Calculated properties

When rock salt YbS in Fm-3m, #225 is calculated with B3LYP, the electronic permittivity is 5.87. In experiments on HoN (Fm-3m), the volume is 14.44 Å³/atom (diffraction). We ran vdW-DF-cx on HoN in Fm-3m, #225 and found that its volume is 14.1 Å³ per atom. When Tl6SI4 (P4/mnc) is measured, a = 9.176, c = 9.588 Å (293 K, diffraction). When Tl6SI4 in P4/mnc, #128 is calculated with GGA-PBE, the lattice constant a is 9.560 Å and the lattice constant c is 9.957 Å. We ran DFT-LDA on Rb3Ti3O(PO4)3(P2O7) in Pca21, #29 and found that its formation energy is -2.87 eV per atom. We ran DD-RSH-CAM on Li2SiO3 in Cmc21 (on the r2SCAN structure) and found that its theoretical band gap is 9.85 eV. Experimentally, Pd2Ga (Pnma) has a = 5.483, b = 4.056, c = 7.786 Å (295 K, diffraction, on the paper's own axes). We ran rVV10 on Pd2Ga in Pnma and found that its lattice constant a is 5.657 Å, its lattice constant b is 4.125 Å and its lattice constant c is 7.940 Å. Experimentally, K2CrO4 (Pnma) has a refractive index of 1.722 (tarapacaite, α, orthorhombic, single crystal, at 589 nm). We ran GGA-PBE on K2CrO4 in Pnma (remark: of the electrons alone, at long wavelengths) and found that its refractive index is 1.64 and its birefringence is 0.0149. Experiment gives BaAg2SnS4 (I222) a = 6.885, b = 7.122, c = 8.136 Å (single crystal, single-crystal X-ray diffraction, on the paper's own axes). When BaAg2SnS4 in I222, #23 is calculated with MS2, the lattice constant a is 6.825 Å, the lattice constant b is 7.254 Å and the lattice constant c is 8.195 Å. In experiments on TiAu (Pm-3m), the volume is 17.23 Å³/atom (diffraction). When B11 TiAu is calculated with MS2, the volume is 16.5 Å³ per atom. Measurements on Ga2O3 (C2/m) find a smallest direct gap of 4.9 eV (β, ARPES). When monoclinic Ga2O3 (using the r²SCAN-relaxed structure) is calculated with r2SCAN0, the theoretical least direct gap is 5.37 eV. Experimentally, AgAlTe2 (I-42d) has a volume of 29.31 Å³/atom (diffraction). We ran revPBE on chalcopyrite AgAlTe2 and found that its volume is 32.3 Å³ per atom. We ran optB86b-vdW on EuCd2P2 in P-3m1 and found that its spin moment of Eu is 6.74 μB.